Calculated properties

CuPdS₂ in Pmna, (011) slab by r²SCAN => surface energy 0.58 J m⁻²
Ca₃In(BO₃)₃ in R3̄ by r²SCAN => net magnetization 0.00 μB/atom
NbVGaC in P3̄m1 by r²SCAN => V/N 13.2 Å³ per atom
LiV2N3 in Cmcm, (001) surface by r²SCAN => surface energy 0.62 J m⁻²
ilmenite CdSnO₃ in R3̄, (0001) slab by r²SCAN => surface energy 0.70 J m⁻²
Zr₄Co₂In₅ in P2/m, (103̄) slab by r²SCAN => surface energy 1.42 J m⁻²
Ac₂Co₂O₃Se₂ in I4/mmm by r²SCAN => density 7.95 g/cm^3, energy relative to the most stable decomposition products 36 meV per atom, cohesive energy 5.51 eV per atom
PuNi3-type ThFe₃ by r²SCAN => formation energy per atom 0.05 eV per atom
MgAl10O16 in R3m by r2SCAN+rVV10 => V/N 9.2 Å³ per atom
Sc₂Au in Pnma, (013) slab by r²SCAN => electron work function 3.62 eV
antifluorite Mg₂Ge by r2SCAN0 => net magnetization 0.00 μB/atom
SrV₃O₇ in Pmmn by r2SCAN+DMFT at 600 K, paramagnetic => largest instantaneous local magnetic moment along one axis from DMFT 1.58 Bohr magnetons, maximum single-axis long-lived local moment of the paramagnetic phase from DMFT 1.01 Bohr magnetons, paramagnetic bandgap Eg calculated with DMFT 1.42 eV
Zr₆Rh₇Al₁₆ in Fm3̄m by PBEsol+DMFT at 600 K with a fixed double counting, paramagnetic => theoretical paramagnetic-phase band gap from dynamical mean-field theory 0.0 eV, DMFT quasiparticle mass enhancement m*/mb 1.02, Sommerfeld parameter γ per f.u. in dynamical mean-field theory (DMFT) 52.9 mJ/(mol K²), largest instantaneous local magnetic moment along one axis from DMFT 1.14 Bohr magnetons, maximum single-axis long-lived local moment of the paramagnetic phase from DMFT 0.00 Bohr magnetons
HfWN₂ in Pnma by PBEsol+DMFT at 600 K => percentage of magnetic-ion-derived states at the poorer edge of the DMFT gap Eg, reported as 0 if Eg is zero or set by a wide band 0.00 %
CaAg2Ge2 in I4/mmm by r²SCAN => V/N 20.4 Å³ per atom; vs measured: volume 20.49 Å³/atom (diffraction)
Mg5TeSe4 in Immm by diffusion Monte Carlo on cohesion (with LDA's fixed nodes, against r2SCAN) => cohesive energy correction ΔE_coh from diffusion quantum Monte Carlo 0.02 eV per atom